Computed values

The (100) facet of NiCo₂Si₆ in No. 139 (7.6-Å-thick slab) was studied in PBEsol, where its electronic DOS in a window of about ±0.2 eV centered on the Fermi energy equals 0.528 states/eV per atom.

Within PBEsol, a neutral In interstitial in Au2In3Sn in R3m (24-atom cell) (remark: doubtful) is found to have an electronic DOS in a window of about ±0.4 eV centered on the Fermi energy of 0.329 states/eV per atom.

CdAgPO4 in Cmcm was studied in PBEsol, where its formation energy per atom equals -1.6 eV/atom.

Within PBEsol, a neutral Si-on-Cr antisite in a sheet of CrSiTe3 (30-atom cell) is found to have a net magnetic moment of the simulation cell (spin only) of 14 μB and a highest spin moment of any atom of 2.798 μB.

Experimentally, undoped InP (sphalerite, F-43m) has a band gap of 1.35 eV (at Γ). Neutral antisite P on the In sublattice in zinc-blende InP (calculated in a cell of 32 atoms) was studied in HSE06, where its calculated maximum gap around the Fermi energy equals 0.806 eV and its calculated ε(lowest unoccupied) − ε(highest occupied) equals 0.806 eV.

A Ru-on-Co substitution in NiCoTiSi₆ in No. 156 (1 in every 4 substituted) was studied in RPBE (remark: doubtful: it includes the strain energy of another functional's geometry), where its substitution energy E_sub equals 0.7 eV.

BaCO3 in Pnma was studied in LDA, where its calculated minimum direct band gap equals 4.242 eV.

As measured, SnO2 (rutile, P42/mnm) has an ionisation energy of 8.5 eV. The (001) facet of rutile SnO₂ in No. 136 (4.9-Å-thick slab) was studied in optB86b-vdW, where its E_vac − E_VBM equals 6.4 eV.

Pd at a substitutional site in fcc Ni (1 in every 27 substituted) was studied in PBE, where its length of lattice vector a equals 3.539 Å, its ⟨d⟩ from the doped site to its 12 NNs equals 2.541 Å and its volume change per atom equals 1.738 %.

Within PBEsol, the (100) facet of ordered Mg₀.₂Zn₀.₈Se₀.₂Te₀.₈ in No. 44 (6.5-Å-thick slab) is found to have an E_vac − E_VBM of 5.3 eV.

Neutral antisite Ge on the Se sublattice in a sheet of ordered GeS₀.₅Se₀.₂₅Te₀.₂₅ (calculated in a cell of 32 atoms) was studied in r2SCAN+rVV10, where its work function φ equals 4.4 eV.

Within LDA, the (11-20) surface of Al2NP in P3m1 (3.4 Å film) is found to have an average nearest-neighbor distance ⟨dNN⟩ of 1.900 Å, a slab thickness between the outermost nuclei of 2.758 Å and a shortest interatomic distance of 1.771 Å.

Within PBEsol, S substituting for O (4-fold site) in HgZnO2 in P3m1 (1 in 18) is found to have a length of lattice vector a of 3.374 Å, a lattice parameter c of 5.916 Å, a ⟨d⟩ from the doped site to its 4 NNs of 2.336 Å and a volume change per atom of 2.962 %.

Within PET-OMat-S (machine-learned potential), Al₂ScYN₄ in No. 25 is found to have a highest Gamma-point phonon wavenumber of the calculated cell of 698.7 cm⁻¹.

Within PBE, Ga4AlP5 in Imm2 is found to have a formation energy per atom of -0.5 eV/atom.

Within r2SCAN, a 2D sheet of hexagonal GaTe in No. 194 (3-layer-thick film) is found to have an EA of 4.0 eV.

Within rev-vdW-DF2, the (010) facet of orthorhombic MgSiN₂ (16.2-Å-thick slab) is found to have an E_vac − E_VBM of 5.7 eV.

Within r2SCAN, the (111) facet of Pb₃Y in No. 221 (14.1-Å-thick slab) is found to have an electronic DOS in a window of about ±0.2 eV centered on the Fermi energy of 0.553 states/eV per atom.

A neutral I-on-Nb antisite (6-fold site) in Nb3C2I in P-3m1 (24-atom cell, from the pure elements) was studied in PET-OMat-S (machine-learned potential), where its formation enthalpy equals 10.2 eV.

A neutral Li interstitial in ilmenite-type MnMgO₃ (calculated in a cell of 40 atoms) was studied in r2SCAN (remark: doubtful), where its net magnetic moment of the simulation cell (spin only) equals 0.004 μB and its highest spin moment of any atom equals 2.851 μB.

Within PBE+D3(BJ), a 2D sheet of ZrSeTe in No. 160 (2-layer-thick film) (remark: doubtful) is found to have an E_vac − E_VBM of 5.5 eV.

Within PBEsol, the (010) facet of BiGaZr₂ in No. 38 (7.8-Å-thick slab) is found to have an average nearest-neighbor distance ⟨dNN⟩ of 2.810 Å, a slab thickness between the outermost nuclei of 7.096 Å and a shortest interatomic distance of 2.729 Å.

Within PBEsol, the (001) facet of TiLaGe₂ in No. 63 (10.4-Å-thick slab) is found to have a calculated bandgap of 0.0 eV.

Nb₅TaP₆ in No. 44 was studied in PBE, where its volume equals 16 A^3/atom.